Simulation summary

At the r2SCAN+D4 level, lanthanum oxyhydroxide (P2_1) shows a density of 5.43 g/cm³ and a formation energy with respect to competing phases of -28 meV/atom. Experimentally, LaO(OH) (monoclinic, P21/m) has a density of 5360 kg/m³, or 5.36 g/cm³. At the r2SCAN+D4 level, BiAlBr6 (C2/m) shows a volume per atom of 35.5 Å³/atom. Experimentally, BiAlBr6 (P-1) has a volume of 33.22 Å³/atom (diffraction). According to r²SCAN, Zr2AgIn (P4/mmm) has a calculated VBM–CBM gap of 0.00 eV. At the HSE06 level, H2Si2CO3 (C2) shows a calculated direct band gap of 7.31 eV, a density of 2.10 g/cm³ and a formation energy with respect to competing phases of 30 meV/atom.